DFT results

1. boron monosulfide (space group P3̄m1, #164), fixed BSe cell: LDA (remark: without LO-TO splitting) highest phonon wavenumber at q = 0 (without LO–TO splitting) 1036 cm^-1 [observed: unstrained BS (rhombohedral layered r-BS, R-3m): highest zone-centre phonon = 1041 cm⁻¹ (powder, Raman scattering)]
2. FeNi4 (space group I4/m): SevenNet-0 (machine-learned potential) (remark: without LO-TO splitting) highest phonon wavenumber at q = 0 (without LO–TO splitting) 264 cm^-1
3. α-CF4 (space group C2/c), at 4 GPa: LDA (remark: without LO-TO splitting) highest phonon wavenumber at q = 0 (without LO–TO splitting) 1304 cm^-1
4. Rb2LiBi (space group Cmcm), -2% biaxial strain in the (001) plane: PET-OMat-S (machine-learned potential) (remark: without LO-TO splitting) highest phonon wavenumber at q = 0 (without LO–TO splitting) 400 cm^-1
5. rock-salt gallium(II) telluride (space group Fm3̄m, #225): r²SCAN (remark: without LO-TO splitting) highest phonon wavenumber at q = 0 (without LO–TO splitting) 68 cm^-1 [observed: GaTe (monoclinic, C2/m): highest zone-centre phonon = 283.8 cm⁻¹ (angle-resolved polarized Raman)]
6. Al₂ZnGeO₆ (space group R3, #146): r²SCAN (remark: without LO-TO splitting) highest phonon wavenumber at q = 0 (without LO–TO splitting) 733 cm^-1
7. BWO (space group Aea2, #41), -0.75% uniaxial strain parallel to [010]: r²SCAN (remark: without LO-TO splitting) highest phonon wavenumber at q = 0 (without LO–TO splitting) 989 cm^-1 [observed: unstrained Bi2WO6 (orthorhombic Aurivillius, Pca21): highest zone-centre phonon = 816 cm⁻¹ (powder, 300 K, Raman)]
8. RbK2LaI6 (space group R3): MACE-MPA-0 (machine-learned potential) (remark: without LO-TO splitting) highest phonon wavenumber at q = 0 (without LO–TO splitting) 117 cm^-1
9. TaPt2 (space group Immm), +2.4% shear strain between [100] and [010]: r²SCAN (remark: without LO-TO splitting) highest phonon wavenumber at q = 0 (without LO–TO splitting) 172 cm^-1
10. Mg₄SSeTe₂ (space group R3m, #160): GGA-PBEsol (remark: without LO-TO splitting) highest phonon wavenumber at q = 0 (without LO–TO splitting) 353 cm^-1
11. Nb₃Pt₂ (space group I4/mmm, #139): GGA-PBEsol (remark: without LO-TO splitting) highest phonon wavenumber at q = 0 (without LO–TO splitting) 242 cm^-1
12. chalcopyrite CuGaTe2 (space group I-42d), +3% uniaxial strain along [110], other dimensions held: MACE-MPA-0+D3(BJ) (machine-learned potential) (remark: without LO-TO splitting) highest phonon wavenumber at q = 0 (without LO–TO splitting) 196 cm^-1
13. ScGe₂NbO₈ (space group I4̄m2, #119): r²SCAN (remark: without LO-TO splitting) highest phonon wavenumber at q = 0 (without LO–TO splitting) 924 cm^-1
14. TaMo3Se7Te (space group P3m1), at 3 GPa: r2SCAN+D3(BJ) (remark: without LO-TO splitting) highest phonon wavenumber at q = 0 (without LO–TO splitting) 350 cm^-1
15. Cu₂MoBr₆ (space group R3̄, #148), biaxially strained by +2.4% in the (0001) plane: r2SCAN+D3(BJ) (remark: without LO-TO splitting) highest phonon wavenumber at q = 0 (without LO–TO splitting) 218 cm^-1
16. Ti₄TaCo₃ (space group P4/mmm, #123): r²SCAN (remark: without LO-TO splitting) highest phonon wavenumber at q = 0 (without LO–TO splitting) 321 cm^-1